DFT results

| Formula | Symmetry | System | Theory | Remark | Highest phonon wavenumber at q = 0 (without LO–TO splitting) [cm^-1] | experimental value |
|---|---|---|---|---|---|---|
| BiSeI | C2/m | - | PET-OMAD-S+D3(BJ) (machine-learned potential) | without LO-TO splitting | 182 | BiSeI (Pnma): highest zone-centre phonon 181 cm⁻¹ (film, Raman) |
| InK2Cl5 | C2 | with the lattice vectors of K2InBr5 | hybrid DFT (HSE06) | without LO-TO splitting | 288 | - |
| zinc-blende CdTe | - | (110) biaxial strain, ε = -1% | DFT (r2SCAN) | without LO-TO splitting | 139 | unstrained CdTe (F-43m): highest zone-centre phonon 141 cm⁻¹ (Raman scattering) |
| InScK2O4 | P2/m | - | DFT (r2SCAN) | without LO-TO splitting | 523 | - |
| Ga4InAsP4 | R3m | - | DFT (PBEsol) | without LO-TO splitting | 377 | - |
| AlBP2 | R3m | external pressure of 8 GPa | PET-OMat-S+D3(BJ) (machine-learned potential) | without LO-TO splitting | 757 | - |
| ScRbTe2 | R-3m | - | PET-OMat-S (machine-learned potential) | without LO-TO splitting | 224 | - |
| Ga4AlN2As3 | R3m | - | DFT (r2SCAN) | without LO-TO splitting | 691 | - |
| CaY2InO | P4/mmm | - | DFT (PBEsol) | without LO-TO splitting | 380 | - |
| Hg2Cd2Mg2TeS5 | C2 | uniaxially strained by -3% along [010] | DFT (r2SCAN) | without LO-TO splitting | 338 | - |
| AgBa4NaC2O10 | I-42m | external pressure of 12 GPa | DFT (PBEsol) | without LO-TO splitting | 1497 | - |
| NiLa2Ba | R3m | - | hybrid DFT (HSE06) | without LO-TO splitting | 142 | - |
| Ca3AsF3 | P21/m | - | SevenNet-0 (machine-learned potential) | without LO-TO splitting | 437 | - |
| InPd5 | P-62m | - | AM05 | without LO-TO splitting | 213 | - |
| InBPSb | R3m | - | MACE-MPA-0+D3(BJ) (machine-learned potential) | without LO-TO splitting | 548 | - |
| fluorite-type In2Pt | - | uniaxially strained by +0.75% along [110] | WC | without LO-TO splitting | 138 | - |
| BaTeF6 | C2/m | - | hybrid DFT (HSE06) | doubtful; without LO-TO splitting | 556 | - |
| In2La3 | Immm | ε_biax = -3.6% in the (010) plane, all other strains zero | DFT (PBEsol) | without LO-TO splitting | 174 | - |
| Sn2CuSb | R3m | - | DFT (PBEsol) | without LO-TO splitting | 168 | - |
| RhPb2 | Fm-3m | - | PET-OMAD-S (machine-learned potential) | without LO-TO splitting | 124 | - |
| β-MoGe2 | - | - | HSEsol | without LO-TO splitting | 284 | - |
| Ir3Rb2CsO6 | Cm | - | MACE-MPA-0 (machine-learned potential) | without LO-TO splitting | 459 | - |
| PtNiCo2Zr8 | P422 | - | EAM (force field) | without LO-TO splitting | 253 | - |
| trigonal AgC2N3 | P3121 | +3% uniaxial strain along [1-100], other dimensions held | DFT (PBEsol) | without LO-TO splitting | 2374 | - |
| SnPbSi | P3m1 | on the lattice of SnGeSi | SevenNet-l3i5 (machine-learned potential) | without LO-TO splitting | 526 | - |
| Mg2Si2PSb3 | C2 | - | PBEsol0+SOC | without LO-TO splitting | 459 | - |
| Ca2CdSeO6 | R3 | on the lattice of Ca2CdTeO6 | DFT (PBEsol) | without LO-TO splitting | 612 | - |
| Ga2ZnSe4 | P-42m | - | DFT (r2SCAN) | without LO-TO splitting | 271 | Ga2ZnSe4 (alloy, I-42m): highest zone-centre phonon 265.3 cm⁻¹ (Raman) |
| Pd5Ta | Cmmm | (010) biaxial strain, ε = +1.6% | hybrid DFT (HSE06) | without LO-TO splitting | 212 | - |
| AuAgCl6 | R-3 | - | DFT (LDA) | without LO-TO splitting | 304 | - |
| PbGaIO6 | P312 | (0001) biaxial strain, ε = -0.5% | DFT (PBEsol) | without LO-TO splitting | 669 | - |
| NiRh5 | P4/mmm | uniaxially strained by +1% along [001] | hybrid DFT (HSE06) | without LO-TO splitting | 269 | - |